With a test of r2SCAN's magnetic order (no splitting calculated), we obtain for Ba₄Fe₄O₁₁ (space group #1) (remark: not an altermagnet) an average altermagnetic spin splitting (HSE06) of 0.000 eV.
Experiment gives LiCl·H2O (Cmcm) a formation enthalpy of -712.5 kJ/mol for LiH2ClO (powder, 298.15 K, National Bureau of Standards evaluation of thermochemical measurements). With the RPA on formation and cohesion (on r2SCAN's orbitals), we obtain for LiCl·H₂O (space group #63) a RPA cohesive energy of 3.41 eV per atom and an E_f (RPA) of -1.47 eV per atom.
Calculations on La3As2S (space group Immm) with r2SCAN meta-GGA yield a net magnetic moment μ of 0.0 μ_B/atom.
With r2SCAN meta-GGA, we obtain for Na₂BaSi₂O₆ (space group #4) a theoretical bandgap energy of 5.0 eV.
With r2SCAN meta-GGA, we obtain for BaGdZn₂Ge₂ (space group #194) an E_form of -0.7 eV per atom.
With r2SCAN meta-GGA, we obtain for Hf₆NiAl₂ (space group #189) an E_form of -0.4 eV per atom.
Calculations on delafossite YCuO2 (space group R-3m) with r2SCAN, quasi-harmonic to first order yield a mean linear thermal expansion coefficient at 300 K from r2SCAN of 2.3 ppm/°C, a mean α_L (r²SCAN, 300–1000 K) of 3.5 ppm/°C, a thermodynamic Gruneisen parameter γ_th at T = 300 K from the r2SCAN meta-GGA of 0.39 and an α_V B_T (300 K, r²SCAN) of 0.85 MPa/K.
Calculations on stannite Cu₂BeSnS₄ with r2SCAN meta-GGA yield a theoretical E_g (direct) of 0.33 eV.
With r2SCAN meta-GGA, we obtain for the (310) surface of spinel LiTi2O4 (space group Fd-3m) a vacuum work function of 3.3 eV.
Calculations on HgC₄H₁₀S₂ (space group #15) with r2SCAN+D4 yield a shear modulus μ of 4 GPa and a Young's modulus E of 11 GPa.
With r2SCAN meta-GGA, we obtain for La2Mn3Cu9As7 (space group P-6) a net magnetic moment μ of 0.0 μ_B/atom.
Calculations on ZrTi₂Ni (space group #63) with r2SCAN meta-GGA yield a volume of 17 Å3/atom.
Calculations on Ti₂Cu (space group #139) with r2SCAN, harmonic yield a min ω_opt(Γ) (r2SCAN, < 0 if imaginary) of 165 cm^-1, a highest zone-centre mode frequency from r²SCAN, neglecting LO–TO splitting of 298 cm^-1, an ω_min at cell-doubling q-points (r2SCAN, negative if imaginary) of 61 cm^-1, a frequency of the leading phonon instability in r²SCAN (negative, 0 if no mode is unstable) of 0 cm^-1, a highest phonon frequency calculated with r2SCAN of 305 cm^-1 and a mean vibrational frequency from the r²SCAN functional of 190 cm^-1.
Calculations on ordered Hf₀.₅Zr₁.₅Se₃ (space group #12) with r2SCAN meta-GGA yield a volume of 23 Å3/atom.
With r2SCAN+rVV10, we obtain for Na₃InCl₆ (space group #163) a volume of 25 Å3/atom.
With r2SCAN meta-GGA, we obtain for YPtAs (space group #194) a net magnetic moment μ of 0.0 μ_B/atom.
Calculations on PdSe2I6 (space group P-1) with r2SCAN meta-GGA yield an electronic dielectric permittivity ε_el (r2SCAN meta-GGA) of 13.15.
Calculations on Cr2Ta2O11 (space group R-3m) with HSE06 hybrid DFT yield a theoretical E_g (direct) of 3.27 eV, a crystallographic density D_x of 4.42 g cm⁻³ and an energy relative to the most stable decomposition products of 73 meV atom⁻¹.
With r2SCAN+rVV10, we obtain for BaCd2O3 (space group Pmmn) a net magnetic moment μ of 0.0 μ_B/atom.
With HSE06 hybrid DFT, we obtain for NaAsTe₂ (space group #5) a theoretical E_g (direct) of 1.28 eV and a theoretical E_gap with SO coupling of 0.82 eV.
Experiment gives Ca3PN (Pm-3m) a volume of 21.16 Å³/atom (diffraction). With r2SCAN+rVV10, we obtain for Ca₃PN (space group #221) a volume of 21 Å3/atom.
With r2SCAN+rVV10, we obtain for Cu₂ZnSiTeS₃ (space group #1) a volume of 20 Å3/atom.
Calculations on Mn3Ga4 (space group C2/m) with r2SCAN meta-GGA (remark: the magnetic order is undecided) yield a largest local moment of 3.47 μ_B, a net magnetization of 0.00 T and an abs((N_↑ − N_↓)/(N_↑ + N_↓)) at E_F of 0.00 %.
With r2SCAN meta-GGA, we obtain for lithium zinc orthogermanate (Li₂ZnGeO₄) (space group #7) an E_form of -2.0 eV per atom.
Calculations on Li3Fe(BO3)2 (space group P21/c) with r2SCAN+U yield a largest local moment of 3.89 μ_B, a net magnetization of 0.00 T and an E(lowest non-FM order) − E(FM) of -5 meV per magnetic atom.
With r2SCAN meta-GGA, we obtain for Ni3Sn-type UPt₃ (treated as non-magnetic) a shear modulus μ of 56.3 GPa and a Young's modulus E of 156 GPa.
Calculations on a MnFeAl₄(001) slab (space group #123) with r2SCAN meta-GGA yield a surface formation energy of 1.5 J/m^2.
With r2SCAN meta-GGA, we obtain for MnFe₂Co (space group #139) a volume of 12 Å3/atom.
With HSE06 hybrid DFT, we obtain for V8O (space group P42/mnm) a largest local moment of 1.24 μ_B and a net magnetization of 0.11 T.
With r2SCAN meta-GGA, we obtain for CrB-type scandium monosilicide a bulk modulus B of 107 GPa.
Calculations on Cs₂LiScCl₆ (space group #166) with r2SCAN meta-GGA yield a crystallographic density D_x of 3.17 g cm⁻³, an energy relative to the most stable decomposition products of -17 meV atom⁻¹ and a crystal binding energy relative to isolated atoms of 3.87 eV per atom.
Calculations on AgCd2InSe4 (space group I-42m) with r2SCAN+rVV10 yield a crystallographic density D_x of 5.66 g cm⁻³, an energy relative to the most stable decomposition products of 1 meV atom⁻¹ and a crystal binding energy relative to isolated atoms of 3.02 eV per atom.